KBa3Ru2O9 (P-3m1) | r2SCAN meta-GGA (remark: not the ground state) | a-axis lattice constant 5.803 angstrom | lattice parameter c 7.934 angstrom
rhombohedral MgZr3Rh4 (R-3m) | r2SCAN meta-GGA | a-axis lattice constant 4.595 angstrom | lattice parameter c 22.47 angstrom | ρ_calc 8.604 g/cm^3 | average nearest-neighbor distance ⟨dNN⟩ 2.758 angstrom | smallest interatomic separation 2.717 angstrom
tetragonal ordered Ge0.6Si0.4 (I-4m2), Sn at the Si position (site 1 of 2), 1 out of 20 | r2SCAN meta-GGA | a-axis lattice constant 3.954 angstrom | lattice parameter c 27.96 angstrom | average of the 4 shortest interatomic distances from the doping site 2.585 angstrom | relative change in volume per atom 1.204 %
tetragonal Sc2FeS4 (I4_1/amd) | DFT (PBEsol) | a-axis lattice constant 7.307 angstrom | lattice parameter c 10.33 angstrom
tetragonal Ti2TaFe (P4/mmm) | r2SCAN meta-GGA | a-axis lattice constant 2.971 angstrom | lattice parameter c 6.862 angstrom
orthorhombic Cu2ZnSiS4 (Pmn2_1), Pd at the Zn position, 1 out of 4 | r2SCAN meta-GGA | a-axis lattice constant 7.364 angstrom | cell parameter along the b axis 6.330 angstrom | lattice parameter c 6.156 angstrom | average of the 4 shortest interatomic distances from the doping site 2.422 angstrom | relative change in volume per atom 0.103 %
orthorhombic CdTe (Pmmn) | r2SCAN meta-GGA | a-axis lattice constant 4.630 angstrom | cell parameter along the b axis 14.33 angstrom | lattice parameter c 6.908 angstrom | ρ_calc 5.216 g/cm^3 | average nearest-neighbor distance ⟨dNN⟩ 2.822 angstrom | smallest interatomic separation 2.809 angstrom [experiment: CdTe (F-43m): density = 5.854 g/cm³ (single crystal, 293 K)]
Cd3Zn3SSe5 (P1) | HSE06 hybrid DFT | a-axis lattice constant 4.140 angstrom | cell parameter along the b axis 6.783 angstrom | lattice parameter c 11.05 angstrom
rhombohedral InGa2B2P5 (R3m) | r2SCAN meta-GGA | a-axis lattice constant 3.657 angstrom | lattice parameter c 45.92 angstrom
tetragonal AgAlTe2 (I-42d), Fe at the Al position, with 25% iron | HSE06 hybrid DFT | a-axis lattice constant 6.374 angstrom | lattice parameter c 12.11 angstrom | average of the 4 shortest interatomic distances from the doping site 2.616 angstrom | relative change in volume per atom -0.244 %
monoclinic Ba2YInSe5 (P2_1) | r2SCAN meta-GGA | a-axis lattice constant 4.288 angstrom | cell parameter along the b axis 13.43 angstrom | lattice parameter c 9.746 angstrom
triclinic KAuI4O12 (P1), Sn at the I position (site 3 of 4), with 12.5% tin | r2SCAN meta-GGA | a-axis lattice constant 5.779 angstrom | cell parameter along the b axis 7.104 angstrom | lattice parameter c 7.795 angstrom | average of the 3 shortest interatomic distances from the doping site 1.987 angstrom | relative change in volume per atom -4.263 %
tetragonal BaZn3Al4 (P4/mmm), Pb at the Al position, 1 out of 16 | r2SCAN meta-GGA | a-axis lattice constant 4.421 angstrom | lattice parameter c 8.459 angstrom | average of the 9 shortest interatomic distances from the doping site 2.991 angstrom | relative change in volume per atom 2.243 %
tetragonal ScRhCu2 (P4/mmm) | r2SCAN meta-GGA | a-axis lattice constant 3.717 angstrom | lattice parameter c 4.039 angstrom
monoclinic PbSnSeTe (P2/m), S at the Te position (next to 2 Pb and 4 Sn), with 25% sulfur | r2SCAN meta-GGA | a-axis lattice constant 7.604 angstrom | cell parameter along the b axis 4.399 angstrom | lattice parameter c 7.612 angstrom | average of the 6 shortest interatomic distances from the doping site 3.068 angstrom | relative change in volume per atom -2.864 %
hexagonal HfPtAl (P-62c) | r2SCAN meta-GGA | a-axis lattice constant 7.100 angstrom | lattice parameter c 7.162 angstrom [experiment: a = 7.092, c = 7.115 Å (polycrystal, X-ray powder diffraction)]
tetragonal ZrMoAl6 (P4/mmm), Nb at the Zr position, 1 out of 4 | r2SCAN meta-GGA | a-axis lattice constant 3.846 angstrom | lattice parameter c 8.556 angstrom | average of the 12 shortest interatomic distances from the doping site 2.829 angstrom | relative change in volume per atom -1.229 %
triclinic Ga3BAs4 (P1), Hg at the B position, 1 out of 4 | r2SCAN meta-GGA | a-axis lattice constant 3.905 angstrom | cell parameter along the b axis 6.755 angstrom | lattice parameter c 6.760 angstrom | average of the 4 shortest interatomic distances from the doping site 2.602 angstrom | relative change in volume per atom 3.761 %
rhombohedral V2O3 (R-3), Ti at the vanadium position (site 2 of 3), with 25% titanium | DFT (PBEsol) | a-axis lattice constant 4.848 angstrom | lattice parameter c 14.63 angstrom | average of the 6 shortest interatomic distances from the doping site 2.009 angstrom | relative change in volume per atom 2.468 %
monoclinic ordered Mg0.4Cd0.6S0.2Te0.8 (Cm) | r2SCAN meta-GGA | a-axis lattice constant 7.761 angstrom | cell parameter along the b axis 22.60 angstrom | lattice parameter c 4.515 angstrom
orthorhombic ordered CdS0.25Te0.75 (Pmm2), Bi at the Te position (site 2 of 2), 1 out of 12 | r2SCAN meta-GGA | a-axis lattice constant 4.495 angstrom | cell parameter along the b axis 9.019 angstrom | lattice parameter c 6.433 angstrom | average of the 4 shortest interatomic distances from the doping site 2.830 angstrom | relative change in volume per atom 0.304 %
triclinic ZrTiTe3 (P-1) | r2SCAN meta-GGA | a-axis lattice constant 3.966 angstrom | cell parameter along the b axis 7.194 angstrom | lattice parameter c 9.903 angstrom
AgZn3GaS5 (P1), In substituting for Zn (site 4 of 6), 1 in 12 | r2SCAN meta-GGA | a-axis lattice constant 6.374 angstrom | cell parameter along the b axis 6.725 angstrom | lattice parameter c 10.28 angstrom | average of the 4 shortest interatomic distances from the doping site 2.625 angstrom | relative change in volume per atom 1.944 %
orthorhombic CaLu2O4 (Cmcm), Ag at the Ca position, 1 out of 4 | r2SCAN meta-GGA | a-axis lattice constant 3.229 angstrom | cell parameter along the b axis 10.72 angstrom | lattice parameter c 10.77 angstrom | average of the 6 shortest interatomic distances from the doping site 2.480 angstrom | relative change in volume per atom -0.020 %